First-principles data

- Au2VCS (space group P-6m2): r2SCAN (remark: doubtful: it includes the strain energy of another functional's geometry) formation energy 0.61 eV per atom
- rhombohedral K₂ClBr (space group R3̄m), (0001) plane strained biaxially by +2.25%, remaining dimensions unchanged: HSE06@PBE calculated smallest direct gap 5.712 eV
- ZrSiO4 (space group F-43m): GLLB-SC mean electron effective mass 0.71 electron masses
- monoclinic Y₆InBN₈ (space group C2/m): PET-MAD-S 1.6 (machine-learned potential) lowest optical phonon at the zone centre (negative if imaginary) 36.66 cm⁻¹
- tetragonal HgZnTe₂ (space group P4̄m2), -4.5% [001] uniaxial strain, lateral dimensions fixed: PBE energy relative to the unstrained cell 12.49 meV/atom, uniaxial stress, positive in tension -2.565 GPa
- antiperovskite Sc₃SnC: PBEsol Poisson's ratio (Hill average) 0.184, longitudinal speed of sound in a polycrystal 6.798 km/s, transverse speed of sound in a polycrystal 4.231 km/s, elastic Debye temperature 529.4 K
- MgO, +1.5% [110] uniaxial strain, lateral dimensions fixed: GW (G0W0 from PBE) calculated smallest direct gap 6.648 eV [expt.: unstrained MgO (magnesia, Fm-3m): band gap = 7.8 eV]
- trigonal Cd₃SeTe₂ (space group P3m1), under uniaxial strain of +1% in the [11̄00] direction: PBE (remark: doubtful: the gap is so narrow that the bands may be inverted) mean electron effective mass 0.04 electron masses
- wurtzite HgS: HSE06 calculated smallest direct gap 0.409 eV [expt.: HgS (hexagonal, P3121): band gap = 2.0 eV (300 K)]
- ilmenite-type ZnMnO₃: PET-OMat-S (machine-learned potential) volume 10.3 Å³ per atom
- cubic Ta₆AuCu (space group Pm3̄): EAM (force field) lowest optical phonon at the zone centre (negative if imaginary) 56.98 cm⁻¹
- Hf3Zr2O10 (space group I4/mmm), -1.5% biaxial strain in the (001) plane: MACE-MPA-0 (machine-learned potential) energy relative to the unstrained cell 9.801 meV/atom, mean in-plane stress, positive in tension -9.671 GPa
- cubic V₂Ni (space group Fm3̄m): PBE lowest optical phonon at the zone centre (negative if imaginary) 215.5 cm⁻¹
- trigonal HgZnSSe (space group P3m1): r2SCAN volume 24.3 Å³ per atom
- InGaS₂, ultrathin sheet, +1% in-plane biaxial strain: PBEsol (remark: doubtful) hole mass (harmonic mean over directions) 3.708 m_e
- anatase (TiO₂), +3% (100) biaxial strain: PBEsol mean electron effective mass 0.61 electron masses [expt.: unstrained TiO2 (anatase, I41/amd): electron mass = 1 m_e (smallest effective mass, slightly oxygen-deficient)]
- monoclinic TaRuS₄ (space group P2₁/c): PBEsol formation energy -0.78 eV per atom
- rhombohedral In₄AlP₅ (space group R3m): PET-MAD-S 1.6 (machine-learned potential) formation energy -0.43 eV per atom
- tetragonal ScGaP₂O₈ (space group P4̄): PBEsol lattice constant a 5.142 Å, lattice constant c 7.714 Å, density 2.480 g/cm³, mean distance to the nearest neighbour 1.601 Å
- beta-Sn₃N₄: PBE lowest optical phonon at the zone centre (negative if imaginary) 56.39 cm⁻¹
- trigonal Ba₂SrTi₃O₉ (space group P3m1): PBE formation energy -3.11 eV per atom
- ZnP4 (space group P21/c): SevenNet-l3i5 (machine-learned potential) (remark: without LO-TO splitting) highest zone-center phonon frequency 413 cm⁻¹
- tetragonal Ti₄Ni₃P₈ (space group P4̄m2), -2.4% (001) biaxial strain: PBE strain normal to the (001) plane 2.441 %
- cubic AuAgZn₂ (space group Fm3̄m), +0.8% (001) biaxial strain: PBEsol (remark: without LO-TO splitting) highest zone-center phonon frequency 159 cm⁻¹
- monoclinic Cd₃ZnSSe₃ (space group Cm), +1% (001) biaxial strain: PBE hole mass (harmonic mean over directions) 0.205 m_e, energy relative to the unstrained cell 1.074 meV/atom, mean in-plane stress, positive in tension 0.645 GPa
- orthorhombic InGaN₂ (space group Pmn2₁), +2% (001) biaxial strain: PBE0@PBE calculated smallest direct gap 1.848 eV [expt.: In0.5Ga0.5N (alloy, wurtzite, P63mc): band gap = 1.75 eV (film, 295 K, optical absorption)]
- InGaAlP3 (space group P3m1): GFN1-xTB (tight binding) volume 23.1 Å³ per atom
- MgZn3O4 (space group Cm): r2SCAN mean electron effective mass 0.24 electron masses
- hexagonal CuTe (space group P6₃/mmc), at p = 2.5 GPa: optB88-vdW density of states within about 0.4 eV of the Fermi level 0.374 states/eV per atom
- hexagonal La₂O₃ (space group P3̄m1), +1.5% (0001) biaxial strain: PET-OMAD-S (machine-learned potential) (remark: doubtful: it relaxed to a cell whose proportions differ from the given one's by over 8%) volume 16.1 Å³ per atom [expt.: unstrained La2O3 (Ia-3): volume = 18.62 Å³/atom (diffraction)]
- rhombohedral Zn₃InGaO₆ (space group R3m), (0001) plane strained biaxially by +3.6%, remaining dimensions unchanged: MACE-MPA-0+D3(BJ) (machine-learned potential) energy relative to the unstrained cell 29.42 meV/atom, mean in-plane stress, positive in tension 10.00 GPa
- Mg2SSe (space group P3m1), +2% uniaxial strain along [0001], other dimensions held: PBE0@PBE calculated band gap 4.36 eV